Computed values

orthorhombic C1 Hf1 K4 S6 (010) surface [Imm2, no. 44], d_slab = 5.7 Å by DFT (r2SCAN) => surface formation energy 0.28 J/m²
monoclinic Bi1 Sb1 Se1 Te2 [Pm, no. 6], 2D sheet, 2 layers thick by DFT (r2SCAN) (remark: doubtful) => hole effective mass m_h* harmonically averaged over directions 1.865 m_0
orthorhombic O4 Si1 Ti1 (100) surface [Cmmm, no. 65], d_slab = 9.4 Å by DFT-PBEsol => ⟨d_NN⟩ 1.785 Å, film thickness (nucleus to nucleus) 8.728 Å, shortest interatomic distance 1.698 Å
trigonal As1 B2 Sb1 (11-20) surface [P3m1, no. 156], d_slab = 3.6 Å by LAK (remark: doubtful: it includes the strain energy of another functional's geometry) => surface formation energy 0.81 J/m²
wurtzite GaP (10-10) surface, d_slab = 13.4 Å by PBE+D3(BJ)+SOC => IP 5.26 eV; vs measured: GaP (F-43m): ionisation energy = 6.01 eV
InGaAlP3 [Cm], (010) surface, 8.0 Å film by LAK (remark: doubtful: it includes the strain energy of another functional's geometry) => surface formation energy 0.87 J/m²
CoAuSb4 [P2/m], (110) surface, 12.7 Å film by DFT-PBEsol => density of electronic states g(E) within roughly 0.2 eV on either side of the Fermi level 0.376 states/eV per atom
trigonal S2 Ti1 [P-3m1, no. 164], neutral sulfur vacancy, 27-atom simulation cell by GFN1-xTB (tight binding) (remark: doubtful: it relaxed to a cell whose proportions differ from the given one's by over 8%) => density of electronic states g(E) within roughly 0.4 eV on either side of the Fermi level 0.650 states/eV per atom
Ga1 Li1 Te2, (11-20)-oriented film, ca. 11 Å thick, in the ordered crystal's own setting, outermost Te sites occupied by Se by DFT-PBE => IP 5.22 eV
rhombohedral Co1 Ni1 O6 Ti2 [R3, no. 146] by DFT (r2SCAN) (remark: not the ground state) => atomic volume 10.1 Å³ per atom
orthorhombic Mo1 Nb1 S4 [Pmma, no. 51] by PBE+D3(BJ) => formation energy per atom -1.08 eV/atom
CrPd3Co2O6 [C2/m], (010) surface, 12.8 Å film by SevenNet-0 (machine-learned potential) => surface formation energy 0.66 J/m²
CaMnSi [P4/nmm] by DFT-PBE => lattice parameter a 3.937 Å, unit-cell edge length c 7.746 Å; vs measured: a = 4.172, c = 7.121 Å (powder, neutron diffraction at low temperature)
monoclinic Hf1 K1 O6 Sc1 Sn1 [Pm, no. 6] by DFT-PBE (remark: doubtful: the cell and its end members may not have kept one structure) => formation energy referenced to the Pmm2 phases of KScSn2O6 and KScHf2O6 -2.718 meV atom⁻¹
rhombohedral Ga1 Pt1 Sr1 Zn1 (11-20) surface [R3m, no. 160], d_slab = 4.4 Å by DFT-PBEsol (remark: doubtful) => density of electronic states g(E) within roughly 0.2 eV on either side of the Fermi level 0.665 states/eV per atom
TiO2(B) [C2/m], (100) surface, 5.8 Å film by vdW-DF-cx (remark: doubtful: a label or description may not fit the structure that was computed) => IP 5.86 eV; vs measured: TiO2 (anatase, I41/amd): ionisation energy = 7.3 eV (valence band maximum relative to vacuum)